Within DFT-PBE, AuSbS₂ [C2/m, no. 12] is found to have a shortest S–X distance (X in the first shell) of 2.573 Å and a largest S–ligand distance in the first coordination shell of 2.810 Å. Experiment gives unstrained TiO2 (rutile, P42/mnm) a band gap of 3.0 eV (bulk). Within PBE0, rutile TiO2 [P42/mnm] (-1.5% biaxial strain in the (001) plane) is found to have a calculated energy band gap of 4.03 eV. Within LAK, Ba₂TiSnO₆ [P4/mmm, no. 123] (+1.5% uniaxial strain along [110]) is found to have an atomic volume of 13.9 Å^3/atom. Within DFT-PBEsol, ordered Si₀.₅Sn₀.₅ [P3m1, no. 156] is found to have a Voigt–Reuss–Hill shear modulus of 38.13 GPa, a VRH Young's modulus of 94.81 GPa, an elastic tensor component C11 of 119.1 GPa, an elastic tensor component C12 of 36.90 GPa and an elastic tensor component C13 of 29.03 GPa. PbCdSeTe [R3m, no. 160] (+1.6% uniaxial strain along [0001]) was studied in DFT-PBEsol, where its strain energy per atom equals 0.985 meV atom⁻¹ and its σ (uniaxial, tension positive) equals 0.725 GPa. Within DFT-PBE, ordered Sn₀.₂₅Ge₀.₂₅Si₀.₅O₂ [Cmmm, no. 65] (-0.8% biaxial strain in the (001) plane) is found to have an average electron effective mass of 0.29 m_e. thortveitite (scandium pyrosilicate) (-2% biaxial strain in the (001) plane) was studied in DFT-PBE, where its calculated energy band gap equals 4.44 eV. Within PET-OMat-S (machine-learned potential), Mg₂Cd₄S₃Te₃ [P3m1, no. 156] (remark: without LO-TO splitting) is found to have a highest Γ-point phonon frequency of 293 cm^-1. TiTaNbC₃ [Pm, no. 6] was studied in SevenNet-l3i5 (machine-learned potential), where its atomic volume equals 11.0 Å^3/atom. Within revPBE, CsRb3Se6 [Cm] is found to have an average electron effective mass of 0.50 m_e. Within PBE+D3(BJ), wurtzite-derived magnesium germanium nitride is found to have a heat of formation of -0.65 eV/atom. Within PET-MAD-S 1.6 (machine-learned potential), AlB3As4 [Imm2] (remark: doubtful: it includes the strain energy of another functional's geometry) is found to have a heat of formation of 0.39 eV/atom. Measurements on unstrained SiO2 (P6222) find a volume of 13.23 Å³/atom (diffraction). Within BKS (force field), SiO2 [P6222] (-1.5% uniaxial strain along [0001]) is found to have an atomic volume of 13.8 Å^3/atom. zirconium(IV) sulfide (ZrS₂) [Fm3̄m, no. 225] was studied in GFN1-xTB (tight binding), where its atomic volume equals 20.4 Å^3/atom. Experiment gives unstrained NiMnSb (F-43m) a saturation moment per atom of 1.4 μB (ground state). Within DFT-PBEsol, C1b NiMnSb (+2.4% uniaxial strain along [001]) is found to have a net magnetic moment μ of 1.33 Bohr magnetons per atom. Within MACE-MPA-0 (machine-learned potential), cadmium metastannate (CdSnO₃) [R32, no. 155] (-1.5% biaxial strain in the (0001) plane) (remark: without LO-TO splitting) is found to have a highest Γ-point phonon frequency of 613 cm^-1.